Computed values

Calculations on WPt2Cu in Cmmm, no. 65 with HSE06 hybrid DFT yield a volume of 14.4 Å^3/atom. With PET-MAD-S 1.6 (machine-learned potential), we obtain for CaCdZn2S4 in Amm2, no. 38 (-1.5% strain applied along the [100] axis) a volume of 23.4 Å^3/atom. Calculations on HfZr2TiN4 in Pmm2, no. 25 with HSE06 hybrid DFT yield a volume of 11.2 Å^3/atom. With r2SCAN meta-GGA, we obtain for IrPS in P2_13, no. 198 (+3.6% strain applied along the [001] axis) a volume of 15.6 Å^3/atom. With vdW-DF-C09, we obtain for OsB in Immm, no. 71 a volume of 10.5 Å^3/atom. With N12, we obtain for Ir2CoNi in C2/m, no. 12 (+1.5% strain applied along the [100] axis) a volume of 12.6 Å^3/atom. Calculations on PtAu in P63/mmc with r2SCAN meta-GGA yield a volume of 16.3 Å^3/atom. Calculations on Zr2Ag3Ge in Pmm2 with DFT (PBEsol) yield a volume of 17.9 Å^3/atom. Calculations on NbCu2Al in P4mm with DFT (PBEsol) yield a volume of 13.7 Å^3/atom. Calculations on YLi5F8 in I-4m2, no. 119 with DFT (PBEsol) yield a volume of 10.0 Å^3/atom. With r2SCAN+D3(BJ), we obtain for BaAl2SnO6 in P-3m1 a volume of 12.6 Å^3/atom. With MACE-MPA-0 (machine-learned potential), we obtain for Sn3Ge8Si in P3m1, no. 156 a volume of 26.0 Å^3/atom. With revTPSS, we obtain for Na2N3Br in P4/mbm a volume of 17.4 Å^3/atom. Calculations on VRhSb in F-43m, no. 216 (under 2.5 GPa pressure) with CHGNet 0.3.0 (machine-learned potential) yield a volume of 18.7 Å^3/atom. Experiment gives unstrained NbNi3 (Pmmn) a volume of 12.32 Å³/atom (diffraction). With HSE06 hybrid DFT, we obtain for NbNi3 in Pmmn (-1.6% biaxial strain in the (010) plane) a volume of 11.7 Å^3/atom. When Bi3O4Cl (C2/c) is measured, the volume is 18.66 Å³/atom (293 K, diffraction). Calculations on Bi3O4Cl in P4/mmm, no. 123 with SevenNet-0 (machine-learned potential) yield a volume of 18.1 Å^3/atom.